Q: What does PBEsol, with HSE06's band energies give for GaSiO3 (space group P-31m)?
A: The acoustic phonons' share of the electrons' resistance, to the nearest 5% is 5 %, the momentum relaxation time of electrons is 39 fs, the electron mobility from full matrix elements, along the best axis is 200 cm²/(V s), the size of the Seebeck coefficient with 10¹⁸ electrons per cm³, by that model is 320 μV/K, the electrons' density-of-states mass on HSE06's bands is 0.39 mₑ and the electron mobility in the basal plane, where the crystal is tetragonal, trigonal or hexagonal is 160 cm²/(V s).

Task: estimate the r2SCAN+rVV10 result for CuSn2Sb3 (space group P3m1, trigonal).
Answer: ratio of the second-greatest to the greatest of the three principal plasma energies 0.93, share of sunlight that a flat surface absorbs 32 %, transmittance of daylight through a film 10 nm thick 24 %, plasmonic quality −ε1/ε2 at 1064 nm 0.65, reflectance at 1064 nm 75 % and contrast of the reflectance between polarisations at 1064 nm 3 points

Q: What does r2SCAN0 give for zircon-type ScAsO4 (space group I4_1/amd, tetragonal)?
A: The formation energy is -2.54 eV/atom.

Q: What does Boltzmann equation in r2SCAN+rVV10 give for LaAs2 (space group P21/c) (temperature: 800)?
A: The mean width of the phonons, as a share of their frequency, at 800 K by the Boltzmann equation in r2SCAN is 3.82 %.

Task: estimate the r2SCAN+rVV10 result for Ni3InSnSe2 (space group R-3m, rhombohedral).
Answer: bulk modulus 89 GPa

Task: estimate the DFT-LDA result for BaV2O6 (space group C222) (remark: without LO-TO splitting).
Answer: highest zone-center phonon frequency 1000 cm-1

Q: What does r2SCAN+DMFT at 600 K with a fixed double counting give for Fe6CoSi (space group P4/mmm, tetragonal)?
A: The resistivity's change with a tenth of the assumed scattering rate is 8 %, the paramagnet's power factor at 600 K by DMFT is 0.0 μW/(cm K²) and the paramagnet's electronic thermal conductivity at 600 K by DMFT is 13.7 W/(m K).

Q: What does HSE06 hybrid DFT give for K2SO3 (space group P-3m1)?
A: The calculated least direct gap is 6.57 eV.

Task: estimate the r2SCAN, from the optical spectrum result for ZrSiS (space group P4/nmm, tetragonal).
Answer: plasma energy of the free electrons 2.58 eV
When ZrSiS (P4/nmm) is measured, the plasma energy is 1.08 eV (along c, by polarised reflectivity).

Q: What does Meep, on r2SCAN+rVV10 give for V8O (space group P-1, triclinic)?
A: The wire-grid extinction ratio at 193 nm is 11.9 dB and the wire-grid transmittance at 193 nm is 30 %.

Q: What does r2SCAN meta-GGA give for cubic perovskite NaMoO3?
A: The formation energy is -2.19 eV/atom.

Task: estimate the r2SCAN+rVV10 result for Sb2TeI (space group R-3m, rhombohedral).
Answer: shear modulus 13 GPa and Young's modulus 32 GPa

Task: estimate the r2SCAN+rVV10, harmonic result for Al4GeSb2Te (space group I-42m, tetragonal).
Answer: lowest optical phonon at Γ (negative if imaginary) by r2SCAN 72 cm⁻¹, highest phonon at Γ without the LO shift by r2SCAN 363 cm⁻¹, lowest phonon among the waves that double the cell (negative if imaginary) by r2SCAN 51 cm⁻¹, most imaginary phonon (negative, or 0 if there is none) by r2SCAN 0 cm⁻¹, top of the phonon spectrum by r2SCAN 377 cm⁻¹ and mean phonon frequency by r2SCAN 201 cm⁻¹

Task: estimate the r2SCAN meta-GGA result for behoite (Be(OH)2).
Answer: volume 7.3 Å³/atom
When it is measured, the volume is 7.39 Å³/atom (245 K, diffraction).

Q: What does r2SCAN meta-GGA give for a MoFe2 Laves phase(20-23) slab (space group P6_3/mmc, hexagonal)?
A: The surface energy is 2.78 J/m2.

Q: What does the Boltzmann equation for a metal (r2SCAN, scaled by Ziman's formula, with PBEsol's spin-orbit correction) give for Sc3HfN4 (space group Pm-3m) (spin-orbit: if heavy)?
A: The phonon-limited resistivity at 77 K by Ziman's formula is 0.61 μΩ cm.

Q: What does r2SCAN meta-GGA give for a TiCrAs2(011) slab (space group Pmma, orthorhombic)?
A: The surface energy is 1.15 J/m2.

Q: What does r2SCAN+U+rVV10 give for CrI3 (space group P63/mcm)?
A: The volume is 35.5 Å³/atom.

Q: What does r2SCAN+rVV10 give for HgGa2GeAs4 (space group I-42m, tetragonal)?
A: The formation energy is -0.20 eV/atom.

Task: estimate the r2SCAN meta-GGA result for a Hf2Zr3N4(10-12) slab (space group P-3m1, trigonal).
Answer: surface energy 1.92 J/m2

Task: estimate the r2SCAN meta-GGA result for the (20-1) surface of MnFeSi2 (space group P21).
Answer: work function 4.72 eV

Q: What does r2SCAN meta-GGA give for Gd3Pd4Si4 (space group Immm, orthorhombic)?
A: The largest atomic moment is 7.11 μB, the magnetisation is 0.00 T, the size of the spin polarisation at Fermi level is 0.00 % and the lead of parallel spins over the best other order is -7 meV per magnetic atom.

Q: What does r2SCAN+rVV10 give for HgCd4Se5 (space group R3m, rhombohedral)?
A: The lattice thermal conductivity along a at 300 K by the Boltzmann equation in r2SCAN is 1.45 W/(m K), the lattice thermal conductivity along b at 300 K by the Boltzmann equation in r2SCAN is 1.45 W/(m K), the lattice thermal conductivity along c at 300 K by the Boltzmann equation in r2SCAN is 0.80 W/(m K), the free path beyond which half of the heat is carried at 300 K by the Boltzmann equation in r2SCAN is 12.9 nm, the mean lattice thermal conductivity with one isotope of each element at 300 K by the Boltzmann equation in r2SCAN is 1.24 W/(m K) and the share of the heat-carrying phonons' scattering that is by four-phonon collisions at 300 K by the Boltzmann equation in r2SCAN is 37.6 %.

Task: estimate the r2SCAN meta-GGA result for the (221) surface of Mn3SnH (space group Pm-3m).
Answer: surface energy 1.19 J/m2